Calculated properties

monoclinic platinum palladium fluoride (PtPdF5) (C2/c), neutral Cu interstitial (Cu_{i}), 28-atom cell, from the pure elements / PET-OMat-S (machine-learned potential) / formation energy -0.10 eV
Mg2Y3Ag (P4/mmm) / BLYP / computed band gap 0.00 eV
orthorhombic magnesium zinc vanadium oxide (MgZnVO4) (Imma) / MACE-MPA-0 (machine-learned potential) (remark: doubtful: the cell and its end members may not have kept one structure) / energy of mixing from Mg2VO4 and Zn2VO4 in the Fd-3m structure -3.027 meV/atom
monoclinic copper aluminum indium selenide (Cu3Al2InSe6) (C2) / r2SCAN+D3(BJ) / formation energy -0.55 eV per atom
monoclinic rhodium tantalum oxide (RhTaO4) (P2/c), (001) slab, 5.1 Å film / HSE06 / electron affinity 4.83 eV
cubic Ir-Sn compound IrSn2 (Fm-3m), Be on the Sn site (Be_{Sn}), 3.12% Be / r2SCAN / lattice constant a 6.345 Å / mean distance from the doped site to its 4 nearest neighbours 2.724 Å / change in volume per atom -0.972 %
trigonal nickel rhodium fluoride (NiRhF6) (P312), neutral F self-interstitial (F_{i}), 24-atom cell, from the pure elements / r2SCAN / formation energy 1.54 eV
hexagonal Ag-Zn-In compound Ag3ZnIn3 (P63/mmc) / r2SCAN+D3(BJ)-ATM / volume 20.1 Å³ per atom
Sc9SbGe6 (P-6), close pair / r2SCAN / density of states within about 0.4 eV of the Fermi level 0.633 states/eV per atom / interaction energy of the pair (negative for attraction) 0.428 eV
Cu3Au-type TiPt3, Ir on the Ti site (Ir_{Ti}), 1 in 8 / HSE06 (remark: doubtful) / density of states within about 0.4 eV of the Fermi level 0.406 states/eV per atom
La3Pt2Si4 (C2/m), (110) surface, 7.8 Å film / OFR2 / density of states within about 0.2 eV of the Fermi level 0.631 states/eV per atom
rhombohedral scandium zirconium nitride (ScZrN2) (R-3m) / PET-OMAD-S (machine-learned potential) / elastic constant C44 176.3 GPa / Poisson's ratio (Hill average) 0.207 / longitudinal speed of sound in a polycrystal 8.588 km/s / transverse speed of sound in a polycrystal 5.220 km/s / elastic Debye temperature 761.9 K
hexagonal Hf-Zr-In compound Hf3Zr3In (P63/m), neutral Hf monovacancy (V_{Hf}), 28-atom cell, from the pure elements / MS-PBEl (remark: doubtful: it includes the strain energy of another functional's geometry) / formation energy 2.17 eV
rhombohedral yttrium zirconium nitride (YZrN2) (R-3m), Ti on the Zr site (Ti_{Zr}), 1 in 7 / SevenNet-l3i5 (machine-learned potential) / substitution energy 0.58 eV
rhombohedral zinc oxide (ZnO) (R3m), (11-20) slab, 4.8 Å film / r2SCAN / computed smallest direct gap 1.956 eV; vs expt.: bulk ZnO (P63mc): band gap 3.4 eV
trigonal ordered In0.75Ga0.25P0.25As0.75(11-20) slab (P3m1), 8.4 Å film / r2SCAN+D4 / computed smallest direct gap 1.619 eV
rhombohedral Y-Rh-Cu compound Y2Rh3Cu (R-3m) / r2SCAN+SOC / density of states within about 0.4 eV of the Fermi level 0.694 states/eV per atom
rhombohedral Cu-Al compound Cu3Al4 (R-3m) / PET-OMat-S (machine-learned potential) / formation energy -0.12 eV per atom
tetragonal Zr-Ru-Pd-Ga compound ZrRuPdGa(100) slab (I-4m2), 6.3 Å film / HSE06 / work function 4.00 eV
monoclinic silver zinc fluoride (Ag3Zn2F8) (C2/m), (110) slab, 11.1 Å film / HSE06 / computed band gap 0.19 eV
monoclinic Mg-La-Y compound MgLa2Y(100) slab (C2/m), 10.5 Å film / r2SCAN / work function 3.05 eV
trigonal Pb2 S1 Sn1 Te2 (P-3m1) / SevenNet-l3i5 (machine-learned potential) / elastic constant C44 32.80 GPa / Poisson's ratio (Hill average) 0.283 / longitudinal speed of sound in a polycrystal 3.106 km/s / transverse speed of sound in a polycrystal 1.707 km/s / elastic Debye temperature 179.1 K
monoclinic Bi1 F1 O3 S1 (P21/m) / HSE06 / computed smallest direct gap 4.511 eV / hole mass (harmonic mean over directions) 0.895 m_e
orthorhombic rubidium potassium chloride (RbK2Cl3) (Immm) / PET-MAD-S 1.6 (machine-learned potential) / bulk modulus 18 GPa
tetragonal scandium titanium phosphide (ScTiP) (P4/nmm), (001) slab, 14.1 Å film / PET-OMAD-S (machine-learned potential) / surface energy 1.07 J/m²
tetragonal palladium nickel germanide (PdNiGe) (P4/nmm), neutral He interstitial (He_{i}), 24-atom cell, from the pure elements / PBEsol / formation energy 3.33 eV
trigonal zirconium titanium molybdenum nitride (Zr2TiMo3N6) (P312) / mBEEF / density of states within about 0.4 eV of the Fermi level 0.334 states/eV per atom
Sr4HgPb2 (R-3m), In substituting for Pb, 1 in 8 / r2SCAN0 / largest spin moment on one atom 0.161 μB
TiSn3S8 (P3m1), neutral S-on-Sn antisite (site 3 of 3), 48-atom cell, from the pure elements / r2SCAN+D3(BJ) (remark: doubtful: the cells may differ in a second way, such as a distortion that only some of them made, so their differences needn't come from the stated change) / formation energy 3.25 eV
triclinic Mg-Hf-Au compound Mg5HfAu6 (P-1) / PBEsol / density of states within about 0.4 eV of the Fermi level 0.364 states/eV per atom
monoclinic C5 O1 Zr6(010) slab (C2/m), 9.9 Å film / LDA (remark: doubtful: it includes the strain energy of another functional's geometry) / surface energy 4.11 J/m²
YTaN2 (R-3m), La substituting for Y, 1 in 7 / r2SCAN / lattice constant a 3.247 Å / lattice constant c 16.25 Å / mean distance from the doped site to its 6 nearest neighbours 2.498 Å / change in volume per atom 1.734 %